Calculated properties

formula & symmetry & system & method & remark & result & experimental value \\
\hline
rutile GeO2 & P42/mnm & - & hybrid DFT (HSE06) & - & formation enthalpy -1.70 eV/atom & formation enthalpy = -580.1 kJ/mol, or -2.004 eV/atom (298.15 K) \\
Ag$_2$SSe$_2$Sn & Cmc2$_1$, no. 36 & - & r²SCAN+rVV10 & - & bulk modulus 48 GPa & - \\
TbTe & Fm-3m & - & r²SCAN+rVV10 & - & D$_{calc}$ 8.19 g/cm3; DOS at the Fermi level 0.535 per eV per atom & - \\
Li2BaSiTe4 & I-42m & - & r²SCAN+rVV10 & - & elastic shear modulus 16 GPa; Young modulus 40 GPa & - \\
CuMg$_2$O$_8$V$_2$ & P2$_1$/c, no. 14 & - & r²SCAN+U & - & bulk modulus 114 GPa & - \\
Sr2EuAs4 & Fdd2 & - & DFT (r2SCAN) & the magnetic order is undecided & net magnetization 1.00 μ_B/atom & - \\
SZr & P4/nmm, no. 129 & - & DFT (r2SCAN) & - & D$_{calc}$ 5.68 g/cm3; ΔE vs. competing phases 197 meV/atom; E$_{coh}$ per atom 5.99 eV/atom; DOS at the Fermi level 0.67 per eV per atom & - \\
cubic perovskite CaCl$_3$Cs & - & - & the RPA on the bulk modulus (on r²SCAN's orbitals) & - & random phase approximation (RPA) bulk modulus B 29 GPa & bulk modulus = 25.3 GPa (cubic perovskite, 290 K, high-pressure neutron powder diffraction) \\
AlFeO$_6$Sr$_2$ & P4/mmm, no. 123 & - & r²SCAN+U & - & D$_{calc}$ 5.31 g/cm3; ΔE vs. competing phases 42 meV/atom; DOS at the Fermi level 0.27 per eV per atom & - \\
Co$_2$ZnZr$_3$ & P4/mmm, no. 123 & - & DFT (r2SCAN) & - & V/N 17.2 A^3/atom & - \\
GaMn$_6$Sn$_5$Zr & P-6m2, no. 187 & - & DFT (r2SCAN) & - & D$_{calc}$ 7.63 g/cm3; ΔE vs. competing phases 18 meV/atom; E$_{coh}$ per atom 3.56 eV/atom; DOS at the Fermi level 0.57 per eV per atom & - \\
H$_9$Ti$_4$ & I4/mmm, no. 139 & - & DFT (r2SCAN) & - & bulk modulus 151 GPa & - \\
FeMnP$_2$ (102) surface & Pmc2$_1$, no. 26 & - & DFT (r2SCAN) & - & surface energy per unit area 1.39 J m-2 & - \\
Al$_3$Nb$_{12}$Ti & Pmmm, no. 47 & - & derived from VASP (r²SCAN) and from the RPA on formation and cohesion (on r²SCAN's orbitals) & - & shift in formation energy E$_f$ on going from DFT to RPA 0.027 eV/atom & - \\
BaCu$_2$Te$_2$ & Pnma, no. 62 & - & r²SCAN+rVV10 & - & V/N 25.3 A^3/atom & - \\
elpasolite Cl$_6$Cs$_2$NaY (331) surface & - & - & r²SCAN+rVV10 & perhaps lowered by a distortion & surface energy per unit area 0.36 J m-2 & - \\
hedenbergite (CaFeO$_6$Si$_2$) & - & (010) surface & DFT (r2SCAN) & - & surface energy per unit area 0.93 J m-2 & - \\
Nb2TeSe2 & P21/m & - & DFT (r2SCAN) & - & bulk modulus 67 GPa & - \\
SrCaSi & Pnma & - & hybrid DFT (HSE06) & - & calculated energy band gap 0.85 eV & - \\
NaSrAs$_3$O$_9$·3H$_2$O & P-1, no. 2 & - & r²SCAN0 & - & net magnetization 0.00 μ_B/atom & - \\
Ru3PdGa4 & P4/mmm & - & DFT (r2SCAN) & - & net magnetization 0.00 μ_B/atom & - \\
wolframite InTaO4 & P2/c & - & DFT (r2SCAN) & - & formation enthalpy -2.64 eV/atom & - \\
FeMn$_3$Si$_4$ & R3, no. 146 & - & DFT (r2SCAN) & - & elastic shear modulus 113 GPa; Young modulus 282 GPa & - \\
Al$_4$Co$_5$Mn & R-3m, no. 166 & double counting: fixed, bands: r2scan, kelvin: 600 & r²SCAN+DMFT at 600 K with a fixed double counting, paramagnetic & - & paramagnetic DMFT band gap 0.0 eV; largest long-lived local moment of the paramagnet along a single axis from dynamical mean-field theory 3.30 μB; largest equal-time local moment ⟨m_z²⟩^(1/2) from dynamical mean-field theory (DMFT) 3.51 μB & - \\
AgInI4 & P2/c & - & r²SCAN+rVV10 & - & net magnetization 0.00 μ_B/atom & - \\
Ni8GeSi2 & Immm & - & DFT (r2SCAN) & - & bulk modulus 211 GPa & - \\
Al$_9$Co$_3$Y$_2$ & Cmcm, no. 63 & - & r²SCAN+DMFT at 600 K with a fixed double counting, paramagnetic & - & paramagnetic DMFT band gap 0.0 eV; DMFT quasiparticle mass enhancement m*/m$_b$ 1.14; largest equal-time local moment ⟨m_z²⟩^(1/2) from dynamical mean-field theory (DMFT) 1.32 μB; largest long-lived local moment of the paramagnet along a single axis from dynamical mean-field theory 0.10 μB & - \\
GaYZr & I4/mmm, no. 139 & - & DFT (r2SCAN) & the magnetic order is undecided & largest atomic magnetic moment 0.12 μB; μ$_{0M}$ 0.00 T; absolute DOS spin polarization at E$_F$ 6 %; ferromagnetic stabilization energy relative to the lowest competing magnetic order 2 meV per magnetic atom & - \\
NaO$_2$Rh & P6$_3$/mmc, no. 194 & - & r²SCAN+rVV10 & - & bulk modulus 140 GPa & - \\
Ba$_4$FeNbO$_8$ (100) surface & P2$_1$/c, no. 14 & - & r²SCAN+U & - & surface energy per unit area 0.62 J m-2 & - \\
Hf2CoIn & C2/m & (20-1) surface, no spin & DFT (r2SCAN) & - & surface energy per unit area 1.60 J m-2 & - \\
CrV$_8$ & I4/mmm, no. 139 & - & DFT (r2SCAN) & - & D$_{calc}$ 6.45 g/cm3; E$_{coh}$ per atom 4.53 eV/atom; DOS at the Fermi level 1.27 per eV per atom & - \\